DFT results

HSE06 predicts that the (010) surface of KHS (potassium hydrosulfide) (P2₁/m) (film 9.7 angstroms in thickness) has a calculated band gap of 4.2 eV.
PBE+D3 predicts that barium silver sulfide (BaAg₂S₂) (P3̄m1) has a calculated band gap of 1.1 eV.
HSE06@PBE gives the (100) surface of MgTaNbO6 (P-421m) (7.1 Å film) (remark: doubtful: the step to a band edge, which was taken from another method's bands, may not hold here) a calculated band gap of 4.8 eV.
HSE06@PBE gives indium aluminum arsenide (InAl₂As₃) (P3m1) a calculated band gap of 1.3 eV.
PBE predicts that a (010)-oriented film of AgAl₃ intermetallic (slab thickness ca. 12 Å, Miller indices {110} in the underlying cubic lattice, Cu substitution at the outermost Ag positions) has a calculated band gap of 0.0 eV.
PBE+D4 gives a nanosheet of indium gallium sulfide (InGaS₂) (R3m) (2L) a calculated band gap of 1.5 eV.
optB88-vdW gives In2SeS (P63mc) a calculated band gap of 0.5 eV.
PW91 gives the (112̄0) surface of nickel cobalt germanide (NiCo₂Ge₂) (P3m1) (film 3.8 angstroms in thickness) a calculated band gap of 0.0 eV.
HSE06 gives a nanosheet of SnGe₃S₄ a calculated band gap of 2.3 eV.
HSE06@PBE predicts that MgTa2O6 (P42/mnm) has a calculated band gap of 4.8 eV. Experimentally, it has an optical gap of 4.28 eV (at an unstated temperature, from the absorption edge in transmission, on a single crystal).
HSE06@PBE gives a nanosheet of 3R-molybdenum diselenide (number of layers: 1) a calculated band gap of 2.1 eV. As measured, MoSe2 (R3m) has an optical gap of 1.54 eV (nanostructure, 1 layer, photoluminescence).
HSE06@PBE gives orthorhombic zinc germanium nitride (Pna2₁) a calculated band gap of 3.0 eV. In the lab, it shows a band gap of 3.4 eV (direct).
HSE06@PBE gives a nanosheet of Ga₈Se₇S (Cm) (number of layers: 1) a calculated band gap of 2.9 eV.
PBE0@PBE gives the (11-20) surface of wurtzite BeO (P63mc) (8.1 Å film) a calculated band gap of 8.3 eV. As measured, bulk BeO (wurtzite, P63mc) has a band gap of 10.6 eV.
HSE06@PBE predicts that ilmenite-type magnesium metastannate (R3̄) has a calculated band gap of 4.6 eV. As measured, MgSnO3 (phase not stated) has an optical gap of 3.38 eV (film, direct allowed, spray-deposited from 1:1 Mg:Sn solution, annealed at 500 C, Tauc plot).
PBEsol gives the (001) surface of rock-salt yttrium arsenide (film 8.7 angstroms in thickness) a calculated band gap of 0.0 eV.
RPBE gives the (100) surface of FeAlF5 (Immm) (3.6 Å film) a calculated band gap of 0.7 eV.
PBE0@PBE gives a sheet of Ge6Te5S a calculated band gap of 2.0 eV.
HSEsol gives TiGe₂O₆ (C2) a calculated band gap of 5.9 eV.
PBE0@PBE predicts that a nanosheet of r-boron nitride (3L) has a calculated band gap of 6.3 eV. Experimentally, BN (R3m) has an optical gap of 6.15 eV (film, 1 layer, 4 K, deep-UV reflectance contrast).
PBEsol predicts that the (112̄0) surface of Sn₂KAsBr₂ (P6̄m2) (film 4.2 angstroms in thickness) has a calculated band gap of 1.2 eV.
HSE06 predicts that a nanosheet of SnMgIBr₅ has a calculated band gap of 2.6 eV.
PBE0@PBE predicts that the (100) surface of Ga3Al2As5 (Imm2) (6.1 Å film) has a calculated band gap of 1.6 eV. Measurements on Al0.40Ga0.60As (alloy, F-43m) find a band gap of 1.92 eV (film, 296 K, band-edge photoluminescence peak energy, composition by AES).
HSE06@PBE predicts that a sheet of 3R-MoS2 (R3m) (5 layers) has a calculated band gap of 1.3 eV.
PBE predicts that the (112̄0) surface of gallium aluminum phosphide (Ga₂AlP₃) (P3m1) (film 7.8 angstroms in thickness) has a calculated band gap of 1.3 eV.
LDA gives a nanosheet of magnesium lead oxide (MgPbO₂) (P4mm) (2L) a calculated band gap of 1.4 eV.
PBE+D3(BJ) predicts that the (112̄0) surface of beta-copper(I) chloride (film 5.7 angstroms in thickness) has a calculated band gap of 2.1 eV. Experimentally, bulk CuCl (F-43m) has an optical gap of 3.2 eV (Z3 exciton absorption).
HSE06@PBE gives the (110) surface of tetragonal silver gallium sulfide (film 4.0 angstroms in thickness) a calculated band gap of 3.6 eV. In the lab, bulk AgGaS2 (I-42d) shows a band gap of 2.73 eV.
PBE+D3(BJ) gives the (100) surface of tetragonal germanium dioxide (film 11.1 angstroms in thickness) a calculated band gap of 2.1 eV. As measured, bulk GeO2 (rutile, P42/mnm) has a band gap of 4.68 eV (10 K, optical absorption).
PBEsol gives the (010) surface of PtIrGeSi (Pmc2₁) (film 18.2 angstroms in thickness) a calculated band gap of 0.0 eV.
PBE predicts that a (110)-oriented film of RhAl (rhodium aluminide) (approximately 8 Å thick) has a calculated band gap of 0.0 eV.
PBE0@PBE predicts that the (010) surface of magnesium tin oxide (MgSn₂O₃) (P2₁/m) (film 4.0 angstroms in thickness) has a calculated band gap of 3.7 eV.